Within r2SCAN, Ca2CoZnO2S2 (#156) is found to have a volume of 17.0 Å^3/atom.
Mn3Mg3Se2Te4 (Cm) was studied in PBEsol, where its volume equals 29.5 Å^3/atom.
C6H6Ga2F2O4 (#2) was studied in r2SCAN+D4, where its volume equals 10.4 Å^3/atom.
Within SevenNet-l3i5 (machine-learned potential), CoNi3Se2S2 (#35) is found to have a volume of 17.8 Å^3/atom.
Within PBEsol, Ba2LuRuO6 (Fm-3m) is found to have a volume of 13.9 Å^3/atom. Experimentally, it has a volume of 14.15 Å³/atom (diffraction).
Within r2SCAN+D3(BJ), carbon tetraiodide (#43) is found to have a volume of 39.0 Å^3/atom.
PtCu15 (P-6m2) was studied in EAM (force field), where its volume equals 11.9 Å^3/atom.
Nb2Br7Cl (#8) was studied in r2SCAN+rVV10, where its volume equals 28.2 Å^3/atom.
Sr4Au3Sb (#139) (+1% (001) biaxial strain) was studied in HSE06, where its volume equals 30.1 Å^3/atom.
Within rSCAN, gamma-zirconium monohydride (#131) (-0.8% (001) biaxial strain) is found to have a volume of 13.0 Å^3/atom. Experimentally, unstrained ZrH (P42/mmc) has a volume of 13.01 Å³/atom (diffraction).
TaV3Pt4 (#25) was studied in PBEsol, where its volume equals 14.8 Å^3/atom.
Sn5S2Se2Te (R3m) (-0.8% biaxial strain in the (10-10) plane) was studied in MACE-MPA-0 (machine-learned potential) (remark: doubtful: the cells may differ in a second way, such as a distortion that only some of them made, so their differences needn't come from the stated change), where its volume equals 27.9 Å^3/atom.